Simulation summary

We ran SCAN on the (001) surface of Cd2P3I in C2/c (7.4 Å film) and found that its CBM depth below vacuum is 4.56 eV.

When a sheet of Mo3WS8 is calculated with LAK, the CBM depth below vacuum is 4.14 eV.

We ran HSE06@PBE on AlGaN2(100) in No. 29 (13.7 Å film) and found that its CBM depth below vacuum is 3.18 eV.

When GeO2(001) in No. 205 (9.5 Å film) is calculated with LDA, the CBM depth below vacuum is 5.93 eV.

We ran PBEsol on GeSi2N4(010) in No. 11 (4.4 Å film) and found that its CBM depth below vacuum is 5.31 eV.

Measurements on Cs2O (R-3m) find an electron affinity of 0.6 eV. When anti-CdCl2-type Cs2O(11-20) (10.3 Å film) is calculated with PBEsol, the CBM depth below vacuum is 1.44 eV.

When a (111) film of SrH2 (about 10 Å thick, with Br for the outermost H) is calculated with PBE, the CBM depth below vacuum is 4.56 eV.

We ran PBE on a two-dimensional crystal of Bi3SbTe4Se2 and found that its CBM depth below vacuum is 4.57 eV.

When Ga3Al2Sb5(100) in No. 44 (4.3 Å film) is calculated with PBEsol, the CBM depth below vacuum is 3.83 eV.

When Mg2ZnS3(11-20) in No. 164 (9.1 Å film) is calculated with PBE+D3, the CBM depth below vacuum is 4.02 eV.

We ran PBE on the (11-20) surface of TlVC2 in R3m (7.0 Å film) and found that its CBM depth below vacuum is 3.51 eV.

When LaLuN2(110) in No. 123 (5.0 Å film) is calculated with PBEsol, the CBM depth below vacuum is 1.94 eV.

We ran PBE on BaTa2O6(100) in No. 55 (6.1 Å film) and found that its CBM depth below vacuum is 2.65 eV.

When a two-dimensional crystal of CrBr3 is calculated with PBE, the CBM depth below vacuum is 4.48 eV.

We ran r2SCAN on Sc4InN5(110) in No. 139 (6.8 Å film) and found that its CBM depth below vacuum is 2.56 eV.

When B4N3P(010) in No. 8 (6.8 Å film) is calculated with HSE06@PBE, the CBM depth below vacuum is 4.02 eV.

When CdZnO2(11-20) in No. 160 (8.4 Å film) is calculated with PBE, the CBM depth below vacuum is 4.86 eV.

We ran PBE on a (11-20)-oriented film of LiGaSe2 (about 8 Å thick (on the ordered crystal's own axes), with Te for the outermost Se) and found that its CBM depth below vacuum is 4.41 eV.

When the (11-20) surface of SiGe in P3m1 (8.0 Å film, hydrogen-capped) is calculated with PBE, the CBM depth below vacuum is 3.41 eV.

We ran PBEsol on In2Ga2AlP5(11-20) in No. 160 (7.9 Å film) and found that its CBM depth below vacuum is 4.15 eV.

When a two-dimensional crystal of SnSb2Te4 is calculated with SCAN, the CBM depth below vacuum is 4.26 eV.

We ran PBEsol on YSc4N5(100) in No. 12 (13.9 Å film) and found that its CBM depth below vacuum is 3.61 eV.

In the lab, the (110) surface of InP (F-43m) shows an electron affinity of 4.4 eV ((110) face, derived from the photoelectric threshold). When zinc-blende InP(110) in No. 216 (16.6 Å film) is calculated with PBE, the CBM depth below vacuum is 3.84 eV.

When a two-dimensional crystal of AlSe in No. 12 (2 layers) is calculated with r2SCAN+D3(BJ), the CBM depth below vacuum is 3.42 eV.

We ran LDA on the (010) surface of beta-Ga2Se3 in Cc (11.7 Å film) and found that its CBM depth below vacuum is 4.26 eV.

We ran PBEsol+D3 on a two-dimensional crystal of ZnBi2Se4 in No. 166 (2 layers) and found that its CBM depth below vacuum is 4.82 eV.

Experimentally, GaSe (phase not stated) has an electron affinity of 3.35 eV. When a two-dimensional crystal of β-GaSe (1 layer) is calculated with revPBE+D3, the CBM depth below vacuum is 3.39 eV.

When SnS2 (P-3m1) is measured, the electron affinity is 4.16 eV (single crystal, 300 K, slight surface contamination, possible band bending, XPS and IPES). We ran r2SCAN+D3(BJ) on a sheet of 2H-SnS2 in P-3m1 (5 layers) and found that its CBM depth below vacuum is 5.19 eV.

We ran PBEsol on a (100)-oriented surface of emplectite (CuBiS2) (6.2 Å film) and found that its CBM depth below vacuum is 3.52 eV.

We ran PBEsol on MgCd3S2Se2(010) in No. 8 (8.4 Å film) and found that its CBM depth below vacuum is 4.19 eV.

We ran HSE06@PBE on NaBiS2(010) in No. 43 (8.8 Å film) and found that its CBM depth below vacuum is 3.66 eV.

When MgZnO2(11-20) in No. 166 (7.5 Å film) is calculated with r2SCAN+D3(BJ)-ATM, the CBM depth below vacuum is 3.64 eV.